Computed values

According to PBE+rVV10L, Hf2TaS3Se3 [P3m1, #156] (remark: doubtful: it includes the strain energy of another functional's geometry) has a formation energy of -1.27 eV/atom.
At the PET-OMat-S (machine-learned potential) level, NiMo2 [I4/mmm] shows a formation energy of 0.21 eV/atom.
At the PBE level, In5AlP6 [Cm, #8] shows a formation energy of -0.30 eV/atom.
According to PBE, LiFe2Tl [P6_3/mmc, #194] (remark: doubtful: it includes the strain energy of another functional's geometry) has a formation energy of 0.50 eV/atom.
According to MS2, GeBi2Se2Te2 [I-4m2] (remark: doubtful: it includes the strain energy of another functional's geometry) has a formation energy of -0.11 eV/atom.
According to r2SCAN, carborundum [P-6m2, #187] (remark: doubtful: it includes the strain energy of another functional's geometry) has a formation energy of 1.12 eV/atom. In experiments on SiC (3C, F-43m), the formation enthalpy is -62.7 kJ/mol (298 K).
At the RPBE level, scheelite-type YVO4 [I41/a] (remark: doubtful: it includes the strain energy of another functional's geometry) shows a formation energy of -2.77 eV/atom.
At the PET-MAD-S 1.6 (machine-learned potential) level, ZrSi3 [I4/mmm] shows a formation energy of -0.19 eV/atom.
According to MACE-MPA-0+D3(BJ) (machine-learned potential), W2S3Se [P-3m1] has a formation energy of -0.86 eV/atom.
At the PET-OMat-S (machine-learned potential) level, W3MoSe8 [Pmm2, #25] (remark: doubtful: it includes the strain energy of another functional's geometry) shows a formation energy of -0.57 eV/atom.
At the AM05 level, SnGe [F-43m, #216] shows a formation energy of 0.02 eV/atom.
According to SevenNet-l3i5 (machine-learned potential), C14 TiMn2 has a formation energy of -0.35 eV/atom. In the lab, it shows a formation enthalpy of -87 kJ/mol (give or take 0.023, at 298 K, by drop calorimetry).
At the PBEsol level, Li2PbGeS4 [C2/m, #12] (remark: doubtful: it includes the strain energy of another functional's geometry) shows a formation energy of -0.68 eV/atom.
According to SevenNet-0 (machine-learned potential), FeIrMn2 [Fm-3m, #225] has a formation energy of -0.08 eV/atom.
According to PET-OMAD-S+D3(BJ) (machine-learned potential), Al8Te3Se3S2 [Pm, #6] has a formation energy of -0.49 eV/atom.
At the PBE level, Y4P3F3 [P2/m, #10] shows a formation energy of -2.39 eV/atom.
At the SCAN level, KAuC2N2 [R-3, #148] (remark: doubtful: it includes the strain energy of another functional's geometry) shows a formation energy of -0.19 eV/atom.
At the PBEsol level, Sn2GePb5 [P3m1, #156] shows a formation energy of 0.29 eV/atom.
At the PET-MAD-S 1.6 (machine-learned potential) level, TiMoSe4 [Imma, #74] shows a formation energy of -0.83 eV/atom.
According to SevenNet-l3i5 (machine-learned potential), Ba3ZrSn2O9 [P-3m1, #164] has a formation energy of -2.55 eV/atom.
At the PBE level, HfCoNiSi2 [I-4m2, #119] (remark: doubtful: it includes the strain energy of another functional's geometry) shows a formation energy of -0.73 eV/atom.
At the SevenNet-l3i5 (machine-learned potential) level, Cs4InNbBr12 [R-3m] shows a formation energy of -1.43 eV/atom.
According to r²SCAN+SOC, Au4Al5Ga3 [P-42m, #111] (remark: doubtful: it includes the strain energy of another functional's geometry) has a formation energy of -0.41 eV/atom.
At the LDA level, In4TeSe2S [P3m1, #156] shows a formation energy of -0.44 eV/atom.